First-principles data

When BPt₆Zr₂ (#225) is calculated with DFT-LDA (remark: doubtful: it includes the strain energy of another functional's geometry), the E_f is -0.7 eV atom⁻¹.

When Cs₂I₆Th (#225) is calculated with PET-OMat-S (machine-learned potential), the polycrystalline longitudinal elastic wave velocity v_l is 1.604 km s⁻¹, the v_t (polycrystal) is 0.860 km s⁻¹ and the θ_D from the mean sound velocity is 76.30 K.

We ran HSE on AsGeRh₂ (#26) and found that its density of electronic states g(E) within roughly 0.2 eV on either side of the Fermi level is 0.123 states/eV per atom.

We ran GGA-PBEsol on Ga₃Ge₂RuY₃ (#189) and found that its cell volume per atom is 19 Å3/atom.

We ran r²SCAN on AgAlHfNi (#216) and found that its cell volume per atom is 16 Å3/atom.

We ran GGA-PBEsol on AuCu₂Pd₆Sn₃ (#47) (-0.75% biaxial strain in the (010) plane) and found that its cell volume per atom is 15 Å3/atom.

When O₇SrTi₃ (#11) (-2% uniaxial strain along [100]) is calculated with HSE, the calculated E_g (direct) is 4.344 eV.

When Ag₂SnTe₃ (#36) is calculated with LMBJ, the calculated E_g (direct) is 0.410 eV.

In experiments on unstrained TiAl3 (phase not stated), the band gap is 0 eV (metallic, no gap). When L12 titanium trialuminide (#221) (-2% uniaxial strain along [110]) is calculated with GW (G₀W₀@PBE), the calculated electronic band gap is 0.0 eV.

When AgCo (#166) (at 8 GPa) is calculated with EAM (force field), the cell volume per atom is 14 Å3/atom.

When CoV₇ (#229) is calculated with HISS, the calculated electronic band gap is 0.0 eV.

When Br₂Cl₄Cs₂Te (#139) is calculated with r²SCAN, the CBM effective mass is 0.59 m_e.

We ran r²SCAN on CdCu₃Ti₈ (#12) (-1.2% uniaxial strain along [001]) and found that its density of electronic states g(E) within roughly 0.4 eV on either side of the Fermi level is 0.771 states/eV per atom, its elastic strain energy is 0.674 meV/atom and its uniaxial stress (tension positive) is -1.004 GPa.

When Ti2Mo3 (R-3m) is calculated with RPA@r2SCAN, the E_f is -0.1 eV atom⁻¹.

Experimentally, unstrained GaSe (P63/mmc) has a volume of 24.24 Å³/atom (diffraction). We ran SevenNet-l3i5+D3(BJ) (machine-learned potential) on γ-GaSe (R3m) (+1.5% uniaxial strain along [11-20]) and found that its cell volume per atom is 25 Å3/atom.

When Ga2Se2Te (I41md) (-1% biaxial strain in the (100) plane) is calculated with PBEsol+D3(BJ) (remark: doubtful), the CBM effective mass is 0.37 m_e.

When IrLaPd (#74) is calculated with r²SCAN, the cell volume per atom is 19 Å3/atom.

When Al₄FeMn₃ (#123) is calculated with PBEsol+SOC, the magnetic moment is 0.8 Bohr magnetons per atom.

We ran GGA-PBEsol on RbSmO2 (R-3m) (+1.5% uniaxial strain along [0001], other dimensions held) and found that its magnetic moment is 1.2 Bohr magnetons per atom.

We ran HSE on CdCu₂GeS₂Te₂ (#42) (+1.5% uniaxial strain along [001], other dimensions held) and found that its calculated E_g (direct) is 0.812 eV.

In the lab, CrLiTe2 (P-3m1) shows an ordered moment of 3.09 μB (for Cr, 1.8 K, neutron powder diffraction). When CrLiTe₂ (#164) (spins up-up-down) is calculated with mTASK, the highest spin moment of any atom is 3.681 Bohr magnetons.

We ran optPBE-vdW on Ba₃FeO₉Sn₂ (#164) (+1.6% uniaxial strain along [11-20], other dimensions held) and found that its density of electronic states g(E) within roughly 0.4 eV on either side of the Fermi level is 0.146 states/eV per atom, its spin polarization ratio near the Fermi energy is 38.99 %, its highest spin moment of any atom is 3.209 Bohr magnetons, its elastic strain energy is 2.357 meV/atom and its uniaxial stress (tension positive) is 3.612 GPa.

We ran revTPSS on cobalt distannide (#140) (+3% uniaxial strain along [100]) and found that its density of electronic states g(E) within roughly 0.2 eV on either side of the Fermi level is 0.482 states/eV per atom.

When Ag₅MgP (#123) is calculated with SevenNet-l3i5 (machine-learned potential), the lowest optical phonon frequency at Γ (imaginary shown as negative) is 59.54 cm-1.